Simulation summary

Task: estimate the r2SCAN+D3(BJ)-ATM result for Al3GaPSb2As (space group No. 6).
Answer: theoretical minimum direct band gap 1.153 eV

Q: What does GGA-PBE give for thortveitite-type Y2Si2O7 (+1% uniaxial strain along [001])?
A: The longest Si–X distance (X = first-shell neighbor) is 1.650 angstrom and the average transverse strain is -0.321 %.

Q: What does GGA-PBEsol give for Mo2HfN3 (space group No. 187)?
A: The density of electronic states g(E) within roughly 0.4 eV on either side of the Fermi level is 0.398 states/eV per atom.

Q: What does GGA-PBEsol give for CuNiCo (space group No. 107) (-2% biaxial strain in the (100) plane) (remark: doubtful)?
A: The strain-induced change in total energy is 11.16 meV atom⁻¹.

Q: What does GGA-PBE give for Bi2Al4O9 (space group Pbam) (+1% uniaxial strain along [010]) (remark: doubtful)?
A: The hole effective mass (harmonic mean over directions) is 2.143 m_0.

Q: What does GGA-PBEsol give for PdPt3Si4 (space group No. 26) (-1.5% uniaxial strain along [100], other dimensions held)?
A: The mean nearest-neighbour distance is 2.421 angstrom, the minimum first-shell coordination distance d_min of Pd is 2.429 angstrom and the longest Pd–X distance (X = first-shell neighbor) is 2.878 angstrom.

Task: estimate the PET-OMAD-S (machine-learned potential) result for h-WO3 (space group No. 191) (+1% uniaxial strain along [1-100]).
Answer: volume per atom 15.2 Å³ per atom
When unstrained WO3 (P6/mmm) is measured, the volume is 14.99 Å³/atom (diffraction).

Task: estimate the SevenNet-0 (machine-learned potential) result for Rh3Ru7 (space group No. 187).
Answer: E_form 0.05 eV per atom

Task: estimate the GGA-PBEsol result for FeRuBi2O6 (space group No. 146) (+3% biaxial strain in the (0001) plane, other dimensions held) (remark: doubtful).
Answer: electron spin polarization in an energy window around EF 22.36 % and strain-induced change in total energy 24.38 meV atom⁻¹

Q: What does GGA-PBE give for KScNb2O6 (space group Amm2)?
A: The density of electronic states g(E) within roughly 0.2 eV on either side of the Fermi level is 0.334 states/eV per atom.

Q: What does GGA-PBEsol give for AlBiO3 (space group No. 194)?
A: The softest optical mode frequency at q = 0 (negative if unstable) is 53.69 1/cm.

Task: estimate the revPBE result for Cd4TeSeS2 (space group Cm).
Answer: Hill shear modulus 12.96 GPa, VRH-averaged elastic modulus E 35.15 GPa, VRH Poisson's ratio 0.356, isotropic aggregate VP 3.436 km/s and aggregate shear-wave velocity VS 1.623 km/s

Task: estimate the WC result for NaCl-type NbC (on the lattice of NbN).
Answer: density of electronic states g(E) within roughly 0.2 eV on either side of the Fermi level 0.343 states/eV per atom and ⟨vF⟩ 8.486 10⁵ m/s

Task: estimate the GW (G0W0 from PBE) result for AlGaN2 (space group No. 166) (at 6 GPa).
Answer: theoretical minimum direct band gap 4.438 eV

Task: estimate the PBE+D3 result for GeSiO4 (space group No. 65) (-0.8% uniaxial strain along [100]).
Answer: hole effective mass (harmonic mean over directions) 1.350 m_0, strain-induced change in total energy 0.829 meV atom⁻¹ and σ (uniaxial, tension positive) -3.785 GPa

Q: What does optB86b-vdW give for Ti4PtNi3Si4 (space group Pm)?
A: The density of electronic states g(E) within roughly 0.4 eV on either side of the Fermi level is 0.526 states/eV per atom.

Task: estimate the GGA-PBEsol result for Sb2WO6 (space group No. 41).
Answer: theoretical bandgap energy 1.07 eV
As measured, Sb2WO6 (P-1) has a band gap of 2.38 eV (nanostructure, UV-vis absorption edge of a suspension).

Q: What does GGA-PBE give for V4CP2 (space group No. 189)?
A: The volume per atom is 11.9 Å³ per atom.

Task: estimate the HSE06@PBE result for cotunnite-type BaH2 (+2.4% uniaxial strain along [100]).
Answer: theoretical minimum direct band gap 4.389 eV

Q: What does HSE give for Be2BiCl (space group P3m1)?
A: The theoretical bandgap energy is 0.00 eV.

Task: estimate the SevenNet-0 (machine-learned potential) result for rock-salt KBr (space group No. 225).
Answer: volume per atom 38.4 Å³ per atom
In the lab, KBr (Fm-3m) shows a volume of 35.69 Å³/atom (diffraction).

Q: What does GGA-PBEsol give for SiO2 (space group No. 139) (-3% uniaxial strain along [100], other dimensions held)?
A: The strain-induced change in total energy is 3.032 meV atom⁻¹ and the σ (uniaxial, tension positive) is -1.215 GPa.

Task: estimate the EAM (force field) result for B2 AuMg (space group No. 221) (+1.5% biaxial strain in the (111) plane) (remark: without LO-TO splitting).
Answer: highest optical phonon frequency at Γ 262 1/cm

Task: estimate the GGA-PBEsol result for Al2Ga2B3As7 (space group No. 119) (-1.2% uniaxial strain along [100]).
Answer: volume per atom 18.5 Å³ per atom